## GdGa₃B₃ (space group R3m, #160)
MACE-MPA-0 (machine-learned potential) results
formation energy: 0.15 eV/atom

## rock-salt titanium mononitride (space group Fm3̄m, #225)
DFT-PBE results
bulk modulus: 281 GPa
measured: bulk modulus = 282 GPa (powder, radial X-ray diffraction in a diamond-anvil cell at 54.7 degrees)